Calculated properties

## w-BN, -1.2% biaxial strain in the (10-10) plane
DFT-PBE results
V/N: 5.8 Å³/atom
measured: unstrained BN (F-43m): volume = 5.91 Å³/atom (diffraction)

## hcp Re in P6_3/mmc
DFT-PBE results
V/N: 14.9 Å³/atom
measured: volume = 14.71 Å³/atom (diffraction)

## tetragonal N2ScTi in P4/nmm, 2 + 2 superlattice
DFT-PBE results
V/N: 10.5 Å³/atom

## fluorite-type Al2Au
PET-OMAD-S (machine-learned potential) results
V/N: 18.0 Å³/atom
measured: volume = 18.00 Å³/atom (diffraction)

## Heusler AlCu2Ti, at 4 GPa
EAM (force field) results
V/N: 13.9 Å³/atom
measured: AlCu2Ti (Fm-3m) at ambient pressure: volume = 13.66 Å³/atom (diffraction)

## rock salt LaSe in Fm-3m
DFT-PBEsol results
V/N: 27.3 Å³/atom
measured: volume = 27.60 Å³/atom (diffraction)

## ScAuGe in P63mc, -1.5% biaxial strain in the (0001) plane
AM05 results
V/N: 17.9 Å³/atom
measured: unstrained ScAuGe (P63mc): volume = 18.34 Å³/atom (diffraction)

## rock salt ILi, at 0.5 GPa
DFT-r2SCAN results
V/N: 26.3 Å³/atom
measured: ILi (Fm-3m) at ambient pressure: volume = 27.00 Å³/atom (diffraction)

## B1 FLi, at 6 GPa
PET-OMAD-S (machine-learned potential) results
V/N: 7.5 Å³/atom
measured: FLi (Fm-3m) at ambient pressure: volume = 8.17 Å³/atom (diffraction)

## Tl2Bi2Te3Se in Cm
DFT-PBE results
V/N: 34.7 Å³/atom

## hexagonal AgAu2Sn in P-6m2
DFT-PBE results
V/N: 22.4 Å³/atom

## D022 NbPd3 in I4/mmm
PET-OMAD-S (machine-learned potential) results
V/N: 15.0 Å³/atom
measured: volume = 14.90 Å³/atom (diffraction)

## CsCl-type HgLi in Pm-3m
LAK results
V/N: 20.7 Å³/atom
measured: volume = 17.76 Å³/atom (diffraction)

## rhombohedral PtSc in R-3m
AM05 results
V/N: 17.3 Å³/atom
measured: PtSc (Pm-3m): volume = 17.48 Å³/atom (diffraction)

## alpha-GeTe in R3m, at 3 GPa
SCAN results
V/N: 24.9 Å³/atom
measured: GeTe (Fm-3m) at ambient pressure: volume = 26.81 Å³/atom (diffraction)

## tetragonal Al2TaW in P4/mmm
DFT-PBEsol results
V/N: 15.7 Å³/atom